DFT results

At the PBE level, BaCuB<sub>2</sub>O<sub>5</sub> (#5) shows a m<sub>spin</sub>(Cu) of 0.59 μB.
According to BLYP, monoclinic CuO (C2/c) has a m<sub>spin</sub>(Cu) of 0.00 μB. In the lab, it shows an ordered moment of 0.65 μB (for Cu).
At the revPBE+D3 level, BaDy<sub>2</sub>CuO<sub>5</sub> (#62) (remark: 4f moments left out) shows a m<sub>spin</sub>(Cu) of 0.55 μB.
At the PBEsol level, Cs2CuCl4 (Pnma) shows a m<sub>spin</sub>(Cu) of 0.48 μB.
At the r²SCANh level, Ba2Cu3O4Cl2 (I4/mmm) shows a m<sub>spin</sub>(Cu) of 0.70 μB. As measured, it has an ordered moment of 0.58 μB (for Cu, 5 K, neutron powder diffraction).
At the revPBE+D3 level, CuHg(SeO<sub>3</sub>)<sub>2</sub> (#14) shows a m<sub>spin</sub>(Cu) of 0.60 μB.
According to RPBE, orthorhombic CuGeO3 (Pmma) (remark: it relaxed far from the starting structure) has a m<sub>spin</sub>(Cu) of 0.56 μB.
At the revPBE+D3 level, Ba2YCu3O7 (Pmmm) shows a m<sub>spin</sub>(Cu) of 0.00 μB.
According to PBE, T′-neodymium copper oxide (#139) (remark: 4f moments left out) has a m<sub>spin</sub>(Cu) of 0.06 μB. In the lab, it shows an ordered moment of 0.46 μB (for Cu, neutron scattering).
At the LDA level, monoclinic copper difluoride shows a m<sub>spin</sub>(Cu) of 0.53 μB. When CuF2 (P21/c) is measured, the ordered moment is 0.75 μB (monoclinic distorted rutile, for Cu, neutron powder diffraction).
According to PBE, triclinic cupric tungstate has a m<sub>spin</sub>(Cu) of 0.56 μB. When it is measured, the ordered moment is 0.67 μB (triclinic cuproscheelite, for Cu).
According to BEEF-vdW, Ca2CuO3 (Immm) has a m<sub>spin</sub>(Cu) of 0.30 μB. In experiments on it, the ordered moment is 0.09 μB (quasi one-dimensional corner-sharing Cu-O chain structure, single crystal, for Cu, zero-field muon spin relaxation).
At the SCAN level, chalcocyanite (cupric sulfate) shows a m<sub>spin</sub>(Cu) of 0.73 μB. As measured, CuSO4 (Pnma) has an ordered moment of 0.8 μB (CuSO4 type, for Cu, neutron diffraction).
At the r²SCAN+D4 level, Ba2CuTeO6 (C2/m) shows a m<sub>spin</sub>(Cu) of 0.65 μB.
According to LAK, chalcanthite (CuSO<sub>4</sub>·5H<sub>2</sub>O) has a m<sub>spin</sub>(Cu) of 0.80 μB.
At the HSE06+D3 level, CuV<sub>2</sub>S<sub>4</sub> (#227) shows a m<sub>spin</sub>(Cu) of 0.09 μB and a m<sub>spin</sub>(V) of 1.64 μB.